Simulation summary

PBE0 predicts that rhombohedral SbCN₃ (space group R3̄c, #167) has a calculated least direct gap of 3.28 eV, a density of 6.14 g/cm³ and an energy above competing phases of 418 meV/atom. HSE06 with spin-orbit coupling predicts that Na2CuSb (space group F-43m) has a band gap with spin-orbit coupling in HSE06 of 0.42 eV, a split-off energy of the valence edge in HSE06 of 0.585 eV, a spin splitting at the valence edge in HSE06 of 0.000 meV, a spin splitting at the conduction edge in HSE06 of 0.000 meV, a Rashba coefficient of the conduction edge in HSE06 of 0.00 eV Å and a valley splitting of the valence edge in HSE06 of 0.000 meV. r²SCANh predicts that MgZn2AsP (space group P3m1) has a formation energy of -0.48 eV/atom. r2SCAN predicts that Li3Fe5S8 (space group P1) has a calculated least direct gap of 0.32 eV. r2SCAN gives Li2Tl(CN)3 (space group Cm) a net magnetic moment of 0.00 μB/atom. r2SCAN gives monoclinic Ba₂AcBiO₆ (space group Pc, #7) a volume of 17.9 Å³/atom. r2SCAN gives cubic MoSeI (space group F4̄3m, #216) a net magnetic moment of 0.00 μB/atom. r²SCAN+rVV10 predicts that hexagonal GST-225 has a formation energy of -0.09 eV/atom. Experimentally, it has a formation enthalpy of -96.16 kJ/mol (layered tetradymite-like, 298 K, silver-saturated, extrapolated from 455-505 K, EMF of galvanic cells). r2SCAN gives Ta2Ni3 (space group I4/mmm) a formation energy of -0.20 eV/atom. HSE06 gives rhombohedral Sn₃Ge₂Br₈ (space group R3̄m, #166) a calculated least direct gap of 0.42 eV. r2SCAN predicts that orthorhombic Tb₂Pd₇Au₇ (space group P222, #16) (remark: 4f levels left out) has a calculated band gap of 0.00 eV. r²SCAN+U predicts that La3Ni2O6 (space group I4/mmm) has a volume of 13.8 Å³/atom. Measurements on it find a volume of 13.83 Å³/atom (298 K, diffraction).